DFT results

rigid-ion Morse (force field) run on geikielite (MgTiO3) (space group R-3) finished: single-crystal elastic constant C44 = 56.63 GPa, ν_H = 0.293, longitudinal wave speed c_L in a polycrystal = 8.454 km s⁻¹, isotropic aggregate V_S = 4.571 km s⁻¹, elastic Debye temperature θ_D = 692.1 K; vs measured: longitudinal speed of sound 8.38 km/s (ilmenite structure, polycrystal), transverse speed of sound 4.49 km/s (ilmenite structure, polycrystal), Debye temperature 687 K (from elastic constants, from the density and sound velocities measured by Liebermann)
DFT-PBE run on CoCuAl2 (space group Cmme), under biaxial strain of -1.5% in the (001) plane (remark: doubtful) finished: direction-averaged in-plane stress σ_ip (positive for tension) = -5.552 GPa
DFT-PBE run on In4SeS3 (space group Pm), +2.4% shear strain between [001] and [010] (remark: doubtful: it relaxed to a cell whose proportions differ from the given one's by over 8%) finished: theoretical direct gap E_g,dir = 1.623 eV
DFT-r2SCAN run on Ca2Ir2O5 (space group Pbam), fixed Ca2Co2O5 cell finished: density of states within about 0.4 eV of the Fermi energy = 0.416 states/eV per atom
PBE+D3 run on alpha-quartz silicon(IV) oxide (space group P3_221), uniaxial [0001] strain of -1.2% finished: strain energy = 0.604 meV atom⁻¹, stress along the uniaxial loading direction (positive for tension) = -1.285 GPa
optB88-vdW run on TaSbO5 (space group I4mm) finished: theoretical direct gap E_g,dir = 1.872 eV
DFT (LDA) run on rhodium(IV) oxide (RhO2) (space group Fm-3m) finished: density of states within about 0.2 eV of the Fermi energy = 0.472 states/eV per atom, average v_F = 4.486 10⁵ m/s
optB88-vdW run on Ga4N3As (space group P3m1), +3% uniaxial strain along [1-100] finished: theoretical bandgap energy = 0.00 eV
HSE06@PBE run on In3P2As (space group Cm), -3% (001) biaxial strain, out-of-plane dimension fixed finished: theoretical direct gap E_g,dir = 1.188 eV
PET-MAD-S 1.6 (machine-learned potential) run on scheelite-type strontium molybdate(VI), uniaxial [001] strain of +1% finished: mean atomic volume = 14.7 Å^3/atom; vs measured: unstrained SrMoO4 (I41/a): volume 14.55 Å³/atom (diffraction)
DFT-r2SCAN run on Ba2TiSnO6 (space group P4/mmm), +1% biaxial strain in the (001) plane finished: strain energy = 2.416 meV atom⁻¹, direction-averaged in-plane stress σ_ip (positive for tension) = 3.171 GPa
DFT-PBEsol run on Ni8CO (space group P4/mmm), uniaxial [001] strain of +3% finished: strain averaged over the two transverse directions = -0.716 %